Task: estimate the r²SCAN result for Ti2LiAl3 [Cmmm].
Answer: volume 16 Å³/atom

Q: What does r²SCAN give for In$_5$N$_2$AsSb$_2$ [Cm]?
A: The volume is 25 Å³/atom.

Q: What does HSE give for Cs2Pt3Se4 [Fmmm]?
A: The volume is 31 Å³/atom.

Q: What does rev-vdW-DF2 give for TaVWRu [P4mm] (-3% strain applied along the [110] axis)?
A: The volume is 15 Å³/atom.

Task: estimate the GGA-PBEsol result for BaCaHf$_2$O$_6$ [Imm2].
Answer: volume 14 Å³/atom

Q: What does MACE-MPA-0 (machine-learned potential) give for BeCu$_2$SiS$_4$ [I$\bar{4}$2m]?
A: The volume is 17 Å³/atom.

Task: estimate the SevenNet-0 (machine-learned potential) result for Au$_4$CuIn [P3m1].
Answer: volume 18 Å³/atom

Task: estimate the B3LYP result for CaSnS$_2$ [P4/mmm].
Answer: volume 25 Å³/atom

Q: What does LDA give for NbAgCo$_2$Ni$_2$ [Imm2] (remark: doubtful)?
A: The volume is 12 Å³/atom.

Task: estimate the LDA result for Zn5S3SeTe [Imm2].
Answer: volume 21 Å³/atom

Q: What does r²SCAN give for Zr$_2$Rh$_2$AsP [P$\bar{4}$m2]?
A: The volume is 18 Å³/atom.

Q: What does GGA-PBEsol give for GaAl2N3 [I-4m2] (at 6 GPa)?
A: The volume is 10 Å³/atom.

Q: What does SOGGA give for NbRu$_2$Cu [P4/mmm]?
A: The volume is 14 Å³/atom.

Q: What does r²SCAN give for GeB2Se4 [I422]?
A: The volume is 20 Å³/atom.

Task: estimate the GGA-PBEsol result for CrRu2Si [R-3m].
Answer: volume 13 Å³/atom

Task: estimate the WC result for SrS$_3$ (strontium trisulfide) [Aea2].
Answer: volume 24 Å³/atom

Task: estimate the HSE12+SOC result for Mg$_2$CuGa$_3$ [Pmm2].
Answer: volume 18 Å³/atom

Task: estimate the MS-PBEl result for PtNiSi [F$\bar{4}$3m].
Answer: volume 14 Å³/atom

Q: What does r²SCAN give for Ta$_2$VSi$_2$Ge [Cmmm]?
A: The volume is 15 Å³/atom.

Task: estimate the r²SCAN result for Ga$_5$N$_3$As$_2$ [R3m] (external pressure of 7.5 GPa).
Answer: volume 15 Å³/atom

Task: estimate the HSE result for Ta$_2$TiCo$_9$ [P$\bar{3}$m1] (+3% isotropic strain within the (0001) plane).
Answer: volume 12 Å³/atom

Task: estimate the LDA result for C15 TaV$_2$.
Answer: volume 14 Å³/atom
Experimentally, it has a volume of 15.29 Å³/atom (diffraction).

Q: What does SG4 give for Y$_2$Sc [Cmcm]?
A: The volume is 29 Å³/atom.

Task: estimate the PET-OMAD-S (machine-learned potential) result for Al$_2$NP [Pmn2$_1$].
Answer: volume 15 Å³/atom